{"compound": "ordered Cd0.6Zn0.4S0.2Se0.8", "space_group": "Cm", "system": "neutral vacant Cd site (next to 3 S and 1 Se), 30-atom cell, from the pure elements", "method": "r2SCAN", "formation energy [eV]": 4.14}
{"compound": "CuSO3", "space_group": "C2/m", "method": "HSE06+D3(BJ)", "remark": "doubtful", "calculated width of the largest electronic gap close to E_F [eV]": 2.590}
{"compound": "RuPdGaAl", "space_group": "Pmmm", "system": "Hg substituting for Ga, 1 in 8", "method": "PBEsol", "D(E) averaged from about 0.4 eV below to about 0.4 eV above E_F [states/eV per atom]": 0.293}
{"compound": "ordered In0.25Al0.75As0.25Sb0.75", "space_group": "Amm2", "system": "Ga at the Al position (next to 1 As and 3 Sb), 1 in 12", "method": "rev-vdW-DF2", "remark": "doubtful: it includes the strain energy of another functional's geometry", "energy of substitution [eV]": 0.27}
{"compound": "magnesium boron nitride", "space_group": "P4/mmm", "method": "HSE06", "cell volume per atom [Å³ per atom]": 10.6, "measured": "Mg3BN3 (P63/mmc): volume 12.46 Å³/atom (diffraction)"}
{"compound": "V2Pt3Pd", "space_group": "Cmmm", "method": "r2SCAN", "D(E) averaged from about 0.2 eV below to about 0.2 eV above E_F [states/eV per atom]": 1.004}
{"compound": "strontium calcium telluride SrCa5Te6", "space_group": "C2/m", "system": "Se at the Te position (site 1 of 2), 1 in 18", "method": "r2SCAN", "cell parameter a [Å]": 7.855, "cell length b [Å]": 13.61, "cell length c [Å]": 7.854, "average nearest-neighbor distance at the 6-coordinate dopant site [Å]": 3.104, "ΔV_atom/V_atom [%]": -1.078}
{"compound": "ordered Hf2.5Ti0.5ZrO", "space_group": "I4/mmm", "method": "HSE06", "remark": "doubtful: it includes the strain energy of another functional's geometry", "ΔE_mix vs. Pm-3m Hf3ZrO and Pm-3m Ti3ZrO [meV/atom]": 11.42}
{"compound": "VTe2H", "space_group": "R3m", "system": "Nb at the vanadium position, 1 in 13", "method": "r2SCAN0", "calculated width of the largest electronic gap close to E_F [eV]": 2.433, "calculated energy gap between occupied and unoccupied states [eV]": 2.433}
{"compound": "Rh3Cu", "space_group": "I4/mmm", "system": "neutral Rh vacancy (site 1 of 2), 32-atom cell", "method": "r2SCAN+SOC", "D(E) averaged from about 0.4 eV below to about 0.4 eV above E_F [states/eV per atom]": 1.244}
{"compound": "PdAu3In2 intermetallic", "space_group": "C2/m", "system": "(100) slab, 5.9 Å film", "method": "LDA", "remark": "doubtful: the k-mesh, or the interpolation on it, may be too coarse", "WF [eV]": 4.53}
{"compound": "titanium niobium germanide Ti2NbGe6", "space_group": "C222", "system": "(001) slab, 20.2 Å film", "method": "r2SCAN", "specific surface energy [J/m^2]": 1.67}